Calculated properties

With r2SCAN, we obtain for SrCd3C4N8 (R-3m) a ρ_calc of 4.296 g/cm^3, a mean nearest-neighbor separation of 1.530 Å, an a-axis lattice constant of 7.300 Å, a cell length c of 14.70 Å, a mean separation ⟨d⟩ between cadmium and its 6 closest neighbors of 2.400 Å and a mean separation ⟨d⟩ between strontium and its 6 closest neighbors of 2.557 Å.

Experiment gives ZnCu (zhanghengite, Pm-3m) a density of 8.32 g/cm³ (calculated from X-ray cell). With r2SCAN, we obtain for ZnCu (P-6m2) a ρ_calc of 8.574 g/cm^3, a mean nearest-neighbor separation of 2.581 Å, an a-axis lattice constant of 2.627 Å, a cell length c of 4.177 Å and an average distance from the Zn site to its 12 nearest neighbors of 2.604 Å.

With r2SCAN, we obtain for L12 Ni3Fe (Pm-3m) (-2% strain applied along the [110] axis) a ρ_calc of 8.961 g/cm^3, a mean nearest-neighbor separation of 2.435 Å, a minimum first-shell distance around Fe of 2.435 Å, a longest Fe bond length in the first coordination shell of 2.486 Å and an avg. transverse strain ε_T of 0.536 %.

With r2SCAN, we obtain for Ti4CN3 (I4/mmm) a ρ_calc of 5.288 g/cm^3, a mean nearest-neighbor separation of 2.107 Å, an a-axis lattice constant of 4.248 Å, a cell length c of 8.542 Å and an average distance from the Ti site to its 6 nearest neighbors of 2.128 Å.

Calculations on Ti2IrAl3 (R-3m) with r2SCAN yield a ρ_calc of 6.643 g/cm^3, a mean nearest-neighbor separation of 2.647 Å, an a-axis lattice constant of 5.107 Å, a cell length c of 12.25 Å and an average distance from the Ir site to its 6 nearest neighbors of 2.518 Å.

With r2SCAN, we obtain for In3GaN3Sb (Pmm2) a ρ_calc of 6.758 g/cm^3, a mean nearest-neighbor separation of 2.193 Å, an a-axis lattice constant of 3.432 Å, a unit-cell edge length b of 8.134 Å, a cell length c of 5.088 Å and an average distance from the N site to its 4 nearest neighbors of 2.158 Å.

Calculations on KMgRhH6 (F-43m) with r2SCAN yield a ρ_calc of 3.057 g/cm^3, a mean nearest-neighbor separation of 1.852 Å, an a-axis lattice constant of 7.208 Å and an average distance from the K site to its 12 nearest neighbors of 2.553 Å.

Calculations on Mg2Zn4Se5Te (P3) with r2SCAN yield a ρ_calc of 4.630 g/cm^3, a mean nearest-neighbor separation of 2.492 Å, an a-axis lattice constant of 7.154 Å, a cell length c of 6.736 Å and a mean separation ⟨d⟩ between selenium and its 4 closest neighbors of 2.500 Å.

Calculations on P2Te2SeS (P-1) with PBEsol yield a ρ_calc of 4.786 g/cm^3, a mean nearest-neighbor separation of 2.311 Å, an a-axis lattice constant of 6.940 Å, a unit-cell edge length b of 7.109 Å, a cell length c of 7.238 Å and an average distance from the P site to its first coordination shell of 2.727 Å.

Calculations on Rb2AlGaSiGe (Cm) with r2SCAN yield a ρ_calc of 3.385 g/cm^3, a mean nearest-neighbor separation of 2.885 Å, an a-axis lattice constant of 24.35 Å, a unit-cell edge length b of 4.241 Å, a cell length c of 7.341 Å and a cell angle beta (conventional cell) of 107.5 °.

With r2SCAN, we obtain for Mg3VRh4 (P4/mmm) a ρ_calc of 7.795 g/cm^3, a mean nearest-neighbor separation of 2.625 Å, an a-axis lattice constant of 4.295 Å, a cell length c of 6.184 Å and an average distance from the V site to its 8 nearest neighbors of 2.602 Å.

In experiments on unstrained BP (sphalerite, F-43m), the density is 2.97 g/cm³ (theoretical (X-ray) density). Calculations on zinc blende BP (F-43m) (-3% equibiaxial strain in (110)) with r2SCAN yield a ρ_calc of 3.143 g/cm^3, a mean nearest-neighbor separation of 1.913 Å, a minimum first-shell distance around P of 1.913 Å, a longest P bond length in the first coordination shell of 1.944 Å and a strain perpendicular to the (110) plane of 0.812 %.

Calculations on CdBeSSe (Cm) with r2SCAN yield a ρ_calc of 4.621 g/cm^3, a mean nearest-neighbor separation of 2.295 Å, an a-axis lattice constant of 14.27 Å, a unit-cell edge length b of 3.790 Å, a cell length c of 6.884 Å and a cell angle beta (conventional cell) of 116.1 °.

Calculations on Mo2WAl (Fm-3m) with r2SCAN yield a ρ_calc of 10.85 g/cm^3, a mean nearest-neighbor separation of 2.715 Å, an a-axis lattice constant of 6.271 Å and an average distance from the Mo site to its 8 nearest neighbors of 2.715 Å.

Calculations on Bi2AlO4F (C2/m) with r2SCAN yield a ρ_calc of 7.483 g/cm^3, a mean nearest-neighbor separation of 2.073 Å, an a-axis lattice constant of 9.662 Å, a unit-cell edge length b of 3.202 Å, a cell angle beta (conventional cell) of 120.4 ° and an average distance from the Al site to its 6 nearest neighbors of 1.979 Å.

Calculations on Sc2HfO5 (Cmcm) with r2SCAN yield a ρ_calc of 5.396 g/cm^3, a mean nearest-neighbor separation of 2.038 Å, an a-axis lattice constant of 3.928 Å, a unit-cell edge length b of 10.41 Å, a cell length c of 10.49 Å and an average distance from the Sc site to its 6 nearest neighbors of 2.126 Å.

With r2SCAN, we obtain for Ti3W2V (P4/mmm) (remark: not the ground state; doubtful) a ρ_calc of 9.955 g/cm^3, a mean nearest-neighbor separation of 2.719 Å, an a-axis lattice constant of 3.164 Å, a cell length c of 9.371 Å and an average distance from the Ti site to its first coordination shell of 2.868 Å.

Calculations on Pd3PtAs8 (R-3) with PBEsol yield a ρ_calc of 8.625 g/cm^3, a mean nearest-neighbor separation of 2.455 Å, an a-axis lattice constant of 8.463 Å, a cell length c of 10.37 Å, a mean separation ⟨d⟩ between platinum and its 6 closest neighbors of 2.498 Å and a mean separation ⟨d⟩ between palladium and its 6 closest neighbors of 2.496 Å.

In experiments on Ag2Al (Mg type (hP2), P63/mmc), the density is 8.12 g/cm³. Calculations on Ag2Al (C2/c) with PBEsol yield a ρ_calc of 8.351 g/cm^3, a mean nearest-neighbor separation of 2.767 Å, an a-axis lattice constant of 8.390 Å, a unit-cell edge length b of 4.983 Å, a cell length c of 5.466 Å and a cell angle beta (conventional cell) of 122.4 °.

Calculations on TiRu5Al4 (P4/mmm) with r2SCAN yield a ρ_calc of 8.124 g/cm^3, a mean nearest-neighbor separation of 2.595 Å, an a-axis lattice constant of 3.008 Å, a cell length c of 14.93 Å and an average distance from the Ti site to its 14 nearest neighbors of 2.786 Å.

With r2SCAN, we obtain for In5GaP4As2 (P3m1) a ρ_calc of 4.937 g/cm^3, a mean nearest-neighbor separation of 2.526 Å, an a-axis lattice constant of 4.170 Å, a cell length c of 20.49 Å and an average distance from the As site to its 4 nearest neighbors of 2.605 Å.

Calculations on Sr3Al2As3P (C2) with r2SCAN yield a ρ_calc of 3.995 g/cm^3, a mean nearest-neighbor separation of 2.646 Å, an a-axis lattice constant of 13.49 Å, a unit-cell edge length b of 10.40 Å, a cell length c of 6.787 Å and a cell angle beta (conventional cell) of 90.95 °.

Calculations on Hg4SSe2Te (P-4m2) with PBEsol yield a ρ_calc of 7.900 g/cm^3, a mean nearest-neighbor separation of 2.649 Å, an a-axis lattice constant of 4.381 Å, a cell length c of 12.27 Å and an average distance from the Hg site to its 4 nearest neighbors of 2.676 Å.

Calculations on Ca4AgZn (P4/mmm) with r2SCAN yield a ρ_calc of 3.024 g/cm^3, a mean nearest-neighbor separation of 3.177 Å, an a-axis lattice constant of 3.701 Å, a cell length c of 13.37 Å and an average distance from the Ag site to its 8 nearest neighbors of 3.187 Å.

With r2SCAN, we obtain for Mg4InGaSb2N8 (Pm) a ρ_calc of 4.944 g/cm^3, a mean nearest-neighbor separation of 2.014 Å, an a-axis lattice constant of 5.408 Å, a unit-cell edge length b of 6.697 Å, a cell length c of 5.911 Å and a cell angle beta (conventional cell) of 90.05 °.

Calculations on C2Si3 (Cm) with r2SCAN yield a ρ_calc of 3.030 g/cm^3, a mean nearest-neighbor separation of 1.821 Å, an a-axis lattice constant of 10.42 Å, a unit-cell edge length b of 2.763 Å, a cell length c of 9.265 Å and a cell angle beta (conventional cell) of 117.2 °.

With r2SCAN, we obtain for Cd4ZnSTe4 (R3m) a ρ_calc of 5.522 g/cm^3, a mean nearest-neighbor separation of 2.693 Å, an a-axis lattice constant of 4.474 Å, a cell length c of 55.03 Å and an average distance from the Zn site to its 4 nearest neighbors of 2.691 Å.

With r2SCAN, we obtain for NbZrW (Imma) a ρ_calc of 10.56 g/cm^3, a mean nearest-neighbor separation of 2.836 Å, an a-axis lattice constant of 5.261 Å, a unit-cell edge length b of 5.704 Å, a cell length c of 7.715 Å and an average distance from the Zr site to its 6 nearest neighbors of 2.774 Å.

With r2SCAN, we obtain for LiCu3SSe (P3m1) a ρ_calc of 4.156 g/cm^3, a mean nearest-neighbor separation of 2.340 Å, an a-axis lattice constant of 4.973 Å, a cell length c of 5.757 Å and an average distance from the Li site to its 6 nearest neighbors of 3.100 Å.

Calculations on BaSrHfNbO6 (F-43m) with r2SCAN yield a ρ_calc of 7.093 g/cm^3, a mean nearest-neighbor separation of 2.209 Å, an a-axis lattice constant of 8.216 Å and an average distance from the Hf site to its 6 nearest neighbors of 2.080 Å.

Calculations on NbCu2 (Immm) with r2SCAN yield a ρ_calc of 8.864 g/cm^3, a mean nearest-neighbor separation of 2.610 Å, an a-axis lattice constant of 2.633 Å, a unit-cell edge length b of 3.955 Å, a cell length c of 7.914 Å and an average distance from the Cu site to its 12 nearest neighbors of 2.688 Å.

Experimentally, KBrF6 (R-3) has a = 7.445, c = 7.287 Å (K[AsF6] type, single crystal, 100 K, single-crystal XRD). With r2SCAN, we obtain for KBrF6 (R-3) a ρ_calc of 3.288 g/cm^3, a mean nearest-neighbor separation of 2.005 Å, an a-axis lattice constant of 7.480 Å, a cell length c of 7.285 Å and an average distance from the Br site to its 6 nearest neighbors of 1.880 Å.